r2SCAN gives SrPdSb (P-6m2) (+3% uniaxial strain along [1-100]) (remark: without LO-TO splitting) an ω_max(Γ) of 185 cm-1.
PET-OMat-S (machine-learned potential) gives Al₂InNP₂ (I4̄m2, #119) a volume of 18.2 Å³/atom.
HSE06 predicts that NiPtAl2 (Fm-3m) (remark: without LO-TO splitting) has an ω_max(Γ) of 318 cm-1.
r2SCAN+D3(BJ)-ATM gives CO₃Sr (R3m, #160) (uniaxial [11̄00] strain of +2%, laterally clamped) a calculated lowest direct bandgap of 5.389 eV.
PBEsol+DMFT predicts that CrIrTe (Cmcm, #63) (sheared by +3.6% between the [010] and [001] axes) has a maximum dynamically screened moment of a d shell in the paramagnetic state of 0.247 Bohr magnetons, a maximum equal-time d-shell moment of 2.005 Bohr magnetons and a mass enhancement factor of 1.248.
r2SCAN+SOC predicts that ordered In₂S₀.₅Se₀.₅ (C2/m, #12) (biaxially strained by +2% in the (001) plane) has a density of states N(E) averaged over approximately E_F ± 0.2 eV of 0.274 states/eV per atom, an elastic strain energy of 2.222 meV atom⁻¹ and a mean in-plane stress σ_∥ (positive = tensile) of 0.628 GPa.
r2SCAN-L predicts that GeNaP (P3m1, #156) has a calculated lowest direct bandgap of 1.733 eV.
DSH gives Al₂InN₃ (P3m1, #156) (at p = 1.5 GPa) a calculated lowest direct bandgap of 2.709 eV.
LDA predicts that PdSe₂ (P2₁/c, #14) (biaxially strained by +2% in the (001) plane) (remark: without LO-TO splitting) has an ω_max(Γ) of 238 cm-1. As measured, unstrained PdSe2 (orthorhombic puckered pentagonal layered, Pbca) has a highest zone-centre phonon of 271.5 cm⁻¹ (300 K, Raman).
PBEsol predicts that Ni₅Re (P6̄2m, #189) has a formation energy per atom of -0.02 eV per atom.
HSE06 gives ordered Rb₀.₂₅K₀.₅Na₀.₂₅Br (P2/m, #10) a calculated VBM–CBM gap of 5.33 eV.
HSE06 gives HfNiBi (F-43m) a calculated VBM–CBM gap of 0.00 eV.
PBEsol gives Al₂Ga₂In₃N₇ (I4̄m2, #119) a formation energy per atom of -0.52 eV per atom.
MACE-MPA-0 (machine-learned potential) gives BaTiAs2O8 (C2/m) a formation energy per atom of -2.24 eV per atom.
PBEsol gives Co₄CuNi₄Ru (P2/m, #10) a calculated VBM–CBM gap of 0.00 eV.
EV93 gives Al₃As₃Bi₂In₂ (Imm2, #44) (lattice fixed to that of In₂Al₃As₃Sb₂) a calculated VBM–CBM gap of 0.20 eV.